* monoclinic TiCdBaSe4 [#11]: PBEsol atomic volume 28 Å^3/atom
* SeO2 [P212121], +3.6% shear strain between [100] and [001]: r²SCAN+D3(BJ) theoretical lowest direct bandgap 3.725 eV
* tetragonal CrLi2NaO4 [#121], pressurized to 2.5 GPa: PBEsol theoretical energy band gap 0.0 eV
* monoclinic C5H5ClIAs [#11], pressurized to 2 GPa: DD-RSH-CAM theoretical energy band gap 4.0 eV
* CsLaPbF6 [P31c], P3 order with 100% unlike pairs: PET-MAD-S 1.6 (machine-learned potential) atomic volume 17 Å^3/atom
* TaAl3 [Fm-3m]: PBEsol heat of formation 0.2 eV per atom; vs lab value: TaAl3 (I4/mmm): formation enthalpy -26.1 kcal/mol (298 K)
* hexagonal BaSe [#186]: PBEsol+D3(BJ) atomic volume 40 Å^3/atom; vs lab value: BaSe (Fm-3m): volume 35.94 Å³/atom (diffraction)
* GeSi5 [P2/c], +2% biaxial strain in the (001) plane: HSE06 lattice parameter a 5.585 angstrom, lattice parameter b 5.585 angstrom, unit-cell parameter c 8.560 angstrom, theoretical density 2.803 g/cm³, mean NN distance 2.383 angstrom, smallest first-neighbour distance of germanium 2.416 angstrom
* tetragonal ZrSi3C2Ge2 [#115]: r2SCAN theoretical density 4.692 g/cm³, mean NN distance 2.136 angstrom, lattice parameter a 3.101 angstrom, unit-cell parameter c 12.69 angstrom, average Zr-site bond length (8 nearest neighbors) 2.947 angstrom
* orthorhombic Co2IrRu3W2 [#25]: SevenNet-0 (machine-learned potential) (remark: without LO-TO splitting) ω_max(Γ) 200 cm-1
* tetragonal InLi2SrGe [#107]: r2SCAN atomic volume 24 Å^3/atom
* triclinic C6H8N3O5Re [#2], pressurized to 2 GPa: HSE06+D3(BJ) theoretical lowest direct bandgap 4.336 eV